Q: What does PET-OMat-S (machine-learned potential) give for ordered RbCl₀.₈I₀.₂ (I4/mmm, No. 139)?
A: The elastic constant C44 is 4.42 GPa, the Poisson's ratio (Hill average) is 0.271, the longitudinal speed of sound in a polycrystal is 2.739 km/s, the transverse speed of sound in a polycrystal is 1.536 km/s and the elastic Debye temperature is 147.4 K.

Task: estimate the PBEsol result for Co_Re in ReSTe (I4̄m2, No. 119) (on 1 of 8 sublattice sites) (remark: doubtful).
Answer: substitution energy 1.07 eV

Task: estimate the PBEsol result for ordered ZnGeSb₁.₅As₀.₅ (C2, No. 5).
Answer: mean distance from As to its 4 nearest neighbours 2.461 Å and mean distance from Sb to its 4 nearest neighbours 2.631 Å

Q: What does PBEsol give for TaNb5Co4Cu2 (I4/mmm)?
A: The density of states within about 0.4 eV of the Fermi level is 1.027 states/eV per atom, the highest zone-centre vibration of the computed cell is 254.4 cm⁻¹ and the energy of mixing from Ta3Co2Cu and Nb3Co2Cu in the P4/mmm structure is -3.913 meV/atom.

Task: estimate the HSE06 result for the (010) surface of AgCu2AuSn2 (Cmcm) (6.3 Å film).
Answer: work function 4.13 eV

Q: What does HSE06 give for GeSiCSn (Pm, No. 6)?
A: The density of states within about 0.4 eV of the Fermi level is 0.106 states/eV per atom.

Q: What does r2SCAN+D3(BJ) give for a free-standing 2D crystal of VSn₃SSe₇ (Pm, No. 6) (2-layer)?
A: The mean distance to the nearest neighbour is 2.593 Å, the height between the outermost atoms is 9.448 Å and the mean spacing of the layers is 6.148 Å.

Task: estimate the r2SCAN result for V_Cu⁰ in Ba₂UCu₂S₅ (C2/m, No. 12) (30-atom supercell, referenced to the pure elements) (remark: doubtful: it includes the strain energy of another functional's geometry).
Answer: formation energy 0.28 eV

Q: What does revTPSS give for the (110) surface of Bi3InTe6 (Cmc21) (9.6 Å film) (remark: doubtful: it includes the strain energy of another functional's geometry)?
A: The surface energy is 0.03 J/m².

Task: estimate the r2SCAN result for Pd_Be in zinc-blende BeTe (on 1 of 27 sublattice sites) (remark: doubtful).
Answer: net spin moment of the cell 2 μB

Q: What does PBEsol give for TaNi₂ (Fmmm, No. 69)?
A: The volume is 12.8 Å³ per atom.
In experiments on TaNi2 (I4/mmm), the volume is 13.11 Å³/atom (diffraction).

Q: What does PBEsol give for Pb_Sn in K₂TiSnO₆ (P4mm, No. 99) (on 1 of 4 sublattice sites)?
A: The density of states within about 0.4 eV of the Fermi level is 0.675 states/eV per atom, the spin polarisation near the Fermi level is -44.64 %, the net spin moment of the cell is 7.784 μB and the largest spin moment on one atom is 0.450 μB.

Q: What does optB88-vdW give for a substitutional vanadium impurity at the titanium site in SrTiSn₃ (P6₃/mmc, No. 194) (on 1 of 6 sublattice sites)?
A: The density of states within about 0.4 eV of the Fermi level is 0.593 states/eV per atom.

Q: What does r2SCAN give for Ca₂Pd₂Ag (Immm, No. 71)?
A: The formation energy is -0.61 eV per atom.

Task: estimate the PBEsol result for V_C⁰ in Si₃CGe₂ (Cm, No. 8) (36-atom supercell, referenced to the pure elements).
Answer: formation energy 0.55 eV

Task: estimate the TPSS result for Sn_Nb in cubic Laves phase NbCr₂ (on 1 of 8 sublattice sites).
Answer: substitution energy -0.08 eV